{"compound": "NiAs-type molybdenum mononitride", "space_group": "P6₃/mmc, #194", "system": "at a pressure of 7.5 GPa", "method": "DFT (PBE)", "remark": "without LO-TO splitting", "top optical phonon [cm-1]": 631}
{"compound": "MnFe₂Co₂", "space_group": "Fmmm, #69", "method": "DFT (PBEsol)", "volume [Å³/atom]": 10.9}
{"compound": "Sn₃GeS₄", "space_group": "Cm, #8", "method": "rev-vdW-DF2", "remark": "doubtful: the gap is so narrow that the bands may be inverted", "hole mass (harmonic mean over directions) [m_e]": 0.433}
{"compound": "germanium selenide", "system": "sheet, uniaxial ΔL/L0 = -1% along the in-plane direction orthogonal to a shortest lattice vector", "method": "DFT (PBEsol)", "transverse strain in the plane [%]": 0.432}
{"compound": "niobium pentoxide", "space_group": "I4/mmm, #139", "method": "DFT (r2SCAN)", "energy of formation [eV/atom]": -2.79, "experimental value": "Nb2O5 (α, P2/m): formation enthalpy -1899.5 kJ/mol, or -2.8125 eV/atom (298 K)"}
{"compound": "TaWMoP₃", "space_group": "R3, #146", "method": "DFT (PBEsol)", "resistivity times mean free path, ρλ (along c) [10⁻¹⁶ Ω m²]": 8.298}
{"compound": "cubic SrTiO3", "space_group": "Pm-3m", "method": "DFT (PBEsol)", "remark": "doubtful: it includes the strain energy of another functional's geometry", "energy relative to the P63/mmc structure [meV/atom]": -46.63}
{"compound": "SnBiSbTe4", "system": "sheet", "method": "DFT (PBE)", "mean electron mass [m_e]": 0.11}
{"compound": "BaPt₅", "space_group": "P6/mmm, #191", "method": "PET-OMAD-S (machine-learned potential)", "volume [Å³/atom]": 18.9}
{"compound": "TlNa₂AgO₂", "space_group": "I4mm, #107", "method": "PBE+D3", "volume [Å³/atom]": 17.9}
{"compound": "ZnTa2O6", "space_group": "P42/mnm", "method": "DFT (PBE)", "mean electron mass [m_e]": 0.95}
{"compound": "InGaN2", "space_group": "P3m1", "system": "+2% biaxial strain in the (0001) plane, other dimensions held", "method": "HSE06@PBE", "theoretical smallest direct gap [eV]": 1.195, "experimental value": "In0.5Ga0.5N (alloy, wurtzite, P63mc): band gap 1.75 eV (film, 295 K, optical absorption)"}